Calculations on RbBaF6 (Pm-3) with r²SCAN yield a largest spin magnetic moment in an atom-centered sphere of 0.48 μB. Calculations on Ti8MnPd3 (#123) with r²SCAN yield a largest spin magnetic moment in an atom-centered sphere of 2.82 μB. With r2SCAN+U, we obtain for LiScPu2O8 (#65) a largest spin magnetic moment in an atom-centered sphere of 2.00 μB. Calculations on Mn2AuC (R-3m) with r²SCAN yield a largest spin magnetic moment in an atom-centered sphere of 2.74 μB. Calculations on Fe2V3O8 (#36) with r2SCAN+U yield a largest spin magnetic moment in an atom-centered sphere of 3.91 μB, an average spin splitting within 1 eV below the valence band maximum of 0.001 eV, an average spin splitting within 1 eV above the conduction band minimum of 0.005 eV and an altermagnetic stabilisation energy, min E_other − min EAM of 1.6 meV per magnetic atom. Calculations on Rb2RhF6 (#164) with r²SCAN yield a largest spin magnetic moment in an atom-centered sphere of 0.59 μB. With r2SCAN+U, we obtain for La2MgWO6 (#2) a largest spin magnetic moment in an atom-centered sphere of 0.89 μB. With r2SCAN+U, we obtain for NiAu2GeO4 (#10) a largest spin magnetic moment in an atom-centered sphere of 1.68 μB. Calculations on NiCrSe4 (#12) with r2SCAN+rVV10 yield a largest spin magnetic moment in an atom-centered sphere of 2.66 μB. Calculations on NpB4 (#127) with r²SCAN yield a largest spin magnetic moment in an atom-centered sphere of 3.31 μB and an altermagnetic stabilisation energy, min E_other − min EAM of -148 meV per magnetic atom. With r²SCAN, we obtain for CuAlTeO6 (#102) a largest spin magnetic moment in an atom-centered sphere of 1.05 μB and an altermagnetic stabilisation energy, min E_other − min EAM of -64 meV per magnetic atom. With r²SCAN, we obtain for Mn(BH4)2 (I41/acd) a largest spin magnetic moment in an atom-centered sphere of 3.97 μB, an average spin splitting within 1 eV below the valence band maximum of 0.011 eV, an average spin splitting within 1 eV above the conduction band minimum of 0.010 eV and an altermagnetic stabilisation energy, min E_other − min EAM of 0.1 meV per magnetic atom. Calculations on WBr2Cl2 (#12) with r2SCAN+U+rVV10 yield a largest spin magnetic moment in an atom-centered sphere of 1.21 μB. With r²SCAN, we obtain for VZn (P4/mmm) a largest spin magnetic moment in an atom-centered sphere of 1.63 μB. With r²SCAN, we obtain for CaFeRhAs2 (I-4m2) a largest spin magnetic moment in an atom-centered sphere of 2.62 μB. With r²SCAN, we obtain for La2Y3Co (P-1) a largest spin magnetic moment in an atom-centered sphere of 0.93 μB. Calculations on UPdSi (#62) with r²SCAN yield a largest spin magnetic moment in an atom-centered sphere of 2.32 μB and an altermagnetic stabilisation energy, min E_other − min EAM of -19 meV per magnetic atom. In the lab, it shows an ordered moment of 1.401 μB (for U, 3.5 K, neutron powder diffraction). Calculations on Rb2InMoF6 (Fm-3m) with r2SCAN+U yield a largest spin magnetic moment in an atom-centered sphere of 1.75 μB. Calculations on ScCoNiGa (F-43m) with r²SCAN yield a largest spin magnetic moment in an atom-centered sphere of 1.42 μB. With r²SCAN, we obtain for CeNiSn (#62) a largest spin magnetic moment in an atom-centered sphere of 0.87 μB and an altermagnetic stabilisation energy, min E_other − min EAM of -3.9 meV per magnetic atom. With r²SCAN, we obtain for Cu3(P2O7)2 (#2) a largest spin magnetic moment in an atom-centered sphere of 1.02 μB. Calculations on HfCoSn (#189) with r²SCAN yield a largest spin magnetic moment in an atom-centered sphere of 1.24 μB, an average spin splitting within 1 eV below the valence band maximum of 0.010 eV, an average spin splitting within 1 eV above the conduction band minimum of 0.016 eV, a max. current spin polarization P_max of 0.0 % and an altermagnetic stabilisation energy, min E_other − min EAM of 24 meV per magnetic atom. Calculations on V2CrPt8 (#12) with r²SCAN yield a largest spin magnetic moment in an atom-centered sphere of 3.16 μB. With r2SCAN+rVV10, we obtain for K3Pb2Cl8 (P-1) a largest spin magnetic moment in an atom-centered sphere of 0.18 μB.